DFT results

Task: estimate the GGA-PBEsol result for GaAl2PAs2 (P3m1) (-0.5% uniaxial strain along [0001]).
Answer: a-axis lattice constant 3.968 Å, lattice parameter c 9.650 Å, mass per unit volume 3.843 g/cm^3, mean nearest-neighbor separation 2.408 Å, shortest center-to-vertex distance in the Al coordination polyhedron 2.369 Å and largest Al–ligand distance in the first coordination shell 2.451 Å

Q: What does GGA-PBE give for LaYLu2O6 (P-3m1)?
A: The a-axis lattice constant is 3.750 Å, the lattice parameter c is 12.89 Å, the mass per unit volume is 7.123 g/cm^3 and the mean nearest-neighbor separation is 2.224 Å.

Q: What does PBE+D3(BJ) give for hexagonal HfVS4 (P-6m2, No. 187) ((0001) in-plane biaxial strain of +0.8%)?
A: The a-axis lattice constant is 3.368 Å, the lattice parameter c is 11.71 Å, the mass per unit volume is 5.167 g/cm^3, the mean nearest-neighbor separation is 2.463 Å, the shortest center-to-vertex distance in the V coordination polyhedron is 2.410 Å and the largest V–ligand distance in the first coordination shell is 2.410 Å.

Q: What does GGA-PBE give for Li3In2 (R-3m)?
A: The a-axis lattice constant is 4.766 Å, the lattice parameter c is 14.65 Å, the mass per unit volume is 4.330 g/cm^3 and the mean nearest-neighbor separation is 2.853 Å.
Measurements on Li3In2 (R-3m) find a = 4.74, c = 14.7 Å (single crystal, single-crystal X-ray diffraction).

Task: estimate the GGA-PBE result for rhombohedral RhCo (R-3m, No. 166).
Answer: a-axis lattice constant 2.643 Å, lattice parameter c 12.71 Å, mass per unit volume 10.48 g/cm^3, mean nearest-neighbor separation 2.611 Å and minimum distance from Rh to any other atom 2.611 Å

Q: What does PBE+U give for orthorhombic Eu3Pd6Sn5 (Pmmn, No. 59)?
A: The a-axis lattice constant is 4.604 Å, the unit-cell parameter b is 13.74 Å and the lattice parameter c is 9.925 Å.

Q: What does GGA-PBE give for DyNi2Ga (Pnma)?
A: The a-axis lattice constant is 7.128 Å, the unit-cell parameter b is 6.539 Å and the lattice parameter c is 5.520 Å.

Q: What does GGA-PBEsol give for hexagonal tungstia (P6/mmm, No. 191) (uniaxially strained by +1% along [1-100])?
A: The a-axis lattice constant is 7.459 Å, the lattice parameter c is 3.807 Å, the mass per unit volume is 6.335 g/cm^3, the mean nearest-neighbor separation is 1.908 Å, the shortest center-to-vertex distance in the O coordination polyhedron is 1.903 Å and the largest O–ligand distance in the first coordination shell is 1.918 Å.
Measurements on unstrained WO3 (P6/mmm) find a = 7.298, c = 3.899 Å (powder, diffraction). Measurements on unstrained WO3 (monoclinic, P21/c) find a density of 7.2 g/cm³.